{"formula": "Ga₁₂Mo", "sg": "Im3̄, cubic", "xc": "PBEsol", "formation enthalpy [eV atom⁻¹]": -0.10}
{"formula": "Zr3Pd5", "sg": "P4/mmm", "xc": "r²SCAN", "calculated density [g/cc]": 9.511, "mean NN distance [angstrom]": 2.799, "a-axis lattice constant [angstrom]": 3.463, "c-axis lattice parameter [angstrom]": 11.73, "Zr-site bond length averaged over the 14 nearest neighbours [angstrom]": 3.046}
{"formula": "Ni₈Fe₂Nb", "sg": "C2/m, monoclinic", "xc": "PET-OMat-S (machine-learned potential)", "formation enthalpy [eV atom⁻¹]": -0.11}
{"formula": "ordered Cd₀.₄Hg₀.₂Zn₀.₄Te", "sg": "R3m, rhombohedral", "case": "R3m site ordering, fraction of unlike pairs = 40%", "xc": "PET-OMat-S (machine-learned potential)", "total energy with respect to the R3m configuration with 20% unlike-atom pairs [meV per atom]": -0.993}
{"formula": "ordered Cd₀.₂Zn₀.₈Se₀.₂Te₀.₈", "sg": "Imm2, orthorhombic", "xc": "PBEsol", "softest optical mode frequency at q = 0 (negative if unstable) [1/cm]": 40.11}
{"formula": "ordered AlAs₀.₈Sb₀.₂", "sg": "Imm2, orthorhombic", "case": "(001) in-plane biaxial strain of +3.6%", "xc": "PBEsol", "E(ε) − E(0) [meV per atom]": 17.96, "average of the two in-plane principal stresses (tension taken as positive) [GPa]": 3.215}
{"formula": "Ni₂Mn₃RhFe₂", "sg": "R3m, rhombohedral", "xc": "PET-OMat-S (machine-learned potential)", "formation enthalpy [eV atom⁻¹]": 0.05}
{"formula": "Sn₂ZrBaO₇", "sg": "C2, monoclinic", "xc": "mBJ", "directionally averaged hole effective mass (harmonic mean) [mₑ]": 2.496}
{"formula": "Ru3ZnSi2", "sg": "P4/mmm", "case": "at 6 GPa", "xc": "PBEsol", "atomic volume [Å^3/atom]": 12.3}
{"formula": "C₂H₈MnN₂O₄Te₂", "sg": "P2₁/c, monoclinic", "case": "at p = 8 GPa", "xc": "LDA", "calculated Eg [eV]": 0.72}
{"formula": "CaCsSbCl₆", "sg": "P312, trigonal", "case": "+1% biaxial strain parallel to (0001), zero out-of-plane strain", "xc": "MGGAC", "E_onset (α = 10 μm⁻¹) [eV]": 4.187, "R(589 nm) [%]": 7.555, "refractive index at 589 nm": 1.758, "Im(ñ) at 589 nm": 0.000, "refractive index at 193 nm": 2.009, "Im(ñ) at 193 nm": 0.583}
{"formula": "SmIr3B", "sg": "Pm-3m", "case": "-1.5% biaxial strain in the (001) plane", "xc": "TM", "calculated Eg [eV]": 0.00}
{"formula": "Y₃Te₂Se₂", "sg": "C2/m, monoclinic", "xc": "PET-OMat-S (machine-learned potential)", "atomic volume [Å^3/atom]": 29.8}
{"formula": "Cu₂LuAs₂", "sg": "P3̄m1, trigonal", "xc": "MACE-MPA-0 (machine-learned potential)", "atomic volume [Å^3/atom]": 18.2}
{"formula": "Cu₅Nb₃Ti₂", "sg": "P4/mmm, tetragonal", "xc": "vdW-DF3-opt1", "atomic volume [Å^3/atom]": 14.2}
{"formula": "CoHfSi", "sg": "Pnma, orthorhombic", "case": "shear strain of +3.6% between the [001] and [100] directions", "xc": "mBEEF", "calculated Eg [eV]": 0.00}
{"formula": "SnFe₂BaO₆", "sg": "P4/mmm, tetragonal", "xc": "r²SCAN", "remark": "doubtful", "mean density of states in a window of roughly ±0.2 eV centred on EF [states/eV per atom]": 0.344}
{"formula": "PdCuCoY₄", "sg": "P2/m, monoclinic", "xc": "LDA", "mean density of states in a window of roughly ±0.4 eV centred on EF [states/eV per atom]": 0.839}
{"formula": "CaMg6Lu", "sg": "P-6m2", "xc": "r²SCAN", "remark": "without LO-TO splitting", "highest phonon wavenumber at q = 0 (without LO–TO splitting) [1/cm]": 252}
{"formula": "C₃H₆N₈", "sg": "P1̄, triclinic", "case": "at p = 0.5 GPa", "xc": "HSE06+D3(BJ)", "calculated Eg [eV]": 5.30}
{"formula": "Ti₂S", "sg": "P6₃/mmc, hexagonal", "xc": "HSE06", "mean density of states in a window of roughly ±0.2 eV centred on EF [states/eV per atom]": 0.419, "modulus of rigidity (Hill average) [GPa]": 59.34, "Hill-averaged Young's modulus [GPa]": 156.6, "C11 [GPa]": 184.0, "C12 [GPa]": 138.8, "C13 [GPa]": 86.80}
{"formula": "AlB₄NP₄", "sg": "R3m, rhombohedral", "xc": "LDA", "atomic volume [Å^3/atom]": 11.4}
{"formula": "Zn₂SiO₄", "sg": "I4̄2d, tetragonal", "case": "at p = 5 GPa", "xc": "PBEsol", "atomic volume [Å^3/atom]": 11.0, "lab value": "Zn2SiO4 (R-3) at ambient pressure: volume 12.42 Å³/atom (diffraction)"}
{"formula": "In₄Co₃FeTi₈", "sg": "P1, triclinic", "xc": "r2SCAN+rVV10", "atomic volume [Å^3/atom]": 16.5}
{"formula": "Al₅GaP₅Sb", "sg": "P3m1, trigonal", "case": "with the lattice vectors of GaAl₅P₅As", "xc": "r²SCAN", "mean NN distance [angstrom]": 2.352, "Sb-site bond length averaged over the 4 nearest neighbours [angstrom]": 2.534}
{"formula": "ordered W₁.₅Mo₁.₅Ni", "sg": "P4mm, tetragonal", "case": "shear strain of +1.5% between the [001] and [110] directions", "xc": "MACE-MPA-0 (machine-learned potential)", "E(ε) − E(0) [meV per atom]": 0.962, "shearing stress [GPa]": 1.412}
{"formula": "tetragonal InTe", "sg": "I4/mcm", "case": "-2.4% biaxial strain in the (100) plane", "xc": "r²SCAN", "remark": "doubtful: the gap is so narrow that the bands may be crossed or inverted", "calculated Eg [eV]": 0.12, "lab value": "unstrained InTe (I4/mcm): band gap 0.22 eV (polycrystal, optical absorption)"}
{"formula": "CuMo8", "sg": "I4/mmm", "case": "+1% uniaxial strain along [110]", "xc": "PBEsol", "mean density of states in a window of roughly ±0.2 eV centred on EF [states/eV per atom]": 0.784, "E(ε) − E(0) [meV per atom]": 1.007, "uniaxial tensile stress (negative in compression) [GPa]": 2.221}
{"formula": "Mo", "sg": "Im3̄m, cubic", "case": "(111) in-plane biaxial strain of -0.75%", "xc": "spline MEAM (force field)", "atomic volume [Å^3/atom]": 15.8, "lab value": "unstrained Mo (Im-3m): volume 15.59 Å³/atom (diffraction)"}
{"formula": "CrIrTe", "sg": "Cmcm", "case": "at 6 GPa", "xc": "SCAN+rVV10", "mean density of states in a window of roughly ±0.2 eV centred on EF [states/eV per atom]": 0.357}
{"formula": "USb₂", "sg": "P4/nmm, tetragonal", "case": "+1.5% [100] uniaxial strain", "xc": "r²SCAN", "magnetization M [μB per atom]": 0.00}
{"formula": "LiNi₈", "sg": "I4/mmm, tetragonal", "xc": "HSE06", "mean density of states in a window of roughly ±0.2 eV centred on EF [states/eV per atom]": 0.343, "degree of spin polarisation around EF [%]": -39.28, "highest spin magnetic moment among all atomic sites [μB]": 0.835}